Calculated properties

RbAg$_2$Cl$_3$ (space group Immm, #71) by HSE06 => calculated band gap E$_g$ 2.86 eV
MnPtH$_6$ (space group R$\bar{3}$, #148) by TASK => calculated band gap E$_g$ 2.22 eV
ZnGa$_3$ (space group I4/mmm, #139) by OFR2 => calculated band gap E$_g$ 0.00 eV
IrRhAgGa (space group F$\bar{4}$3m, #216) by MN12-L => calculated band gap E$_g$ 0.00 eV
CaIrSn (space group P4/nmm, #129), (001) biaxial strain, ε = +1.5% by HSE06 => calculated band gap E$_g$ 0.00 eV
GaN, +2.4% [1$\bar{1}$00] uniaxial strain, lateral dimensions fixed by r²SCAN => calculated band gap E$_g$ 2.10 eV [measured: unstrained GaN (P63mc): band gap 3.34 eV]
Sn$_2$ZnO$_3$ (space group C2/m, #12) by optB88-vdW => calculated band gap E$_g$ 0.00 eV
Na$_2$TlCl$_3$ (space group Immm, #71) by RS-DDH => calculated band gap E$_g$ 5.42 eV
SiO$_2$ (space group P2$_1$/c, #14) by r²SCAN => calculated band gap E$_g$ 6.33 eV [measured: SiO2 (phase not stated): band gap 8.6 eV]
TiVAl$_2$ (space group P4/mmm, #123) by PBEsol => calculated band gap E$_g$ 0.00 eV
BeZn3Te4 (space group R3m), +6.75% shear strain between [1-100] and [0001] by HISS+SOC => calculated band gap E$_g$ 2.38 eV
KAgF$_6$ (space group R$\bar{3}$m, #166), at 6 GPa by DD-RSH-CAM => calculated band gap E$_g$ 5.69 eV
In$_2$GaAl$_3$As$_6$ (space group C222, #21) by SOGGA11-X => calculated band gap E$_g$ 3.19 eV
RhPtCuAl (space group Pmmm, #47) by HSE06 => calculated band gap E$_g$ 0.00 eV
Rb$_3$RhH$_6$ (space group Fm$\bar{3}$m, #225), uniaxially strained by -1.6% along [110] by HISS+SOC => calculated band gap E$_g$ 5.16 eV
WPt (space group P$\bar{1}$, #2) by HSE12s => calculated band gap E$_g$ 0.00 eV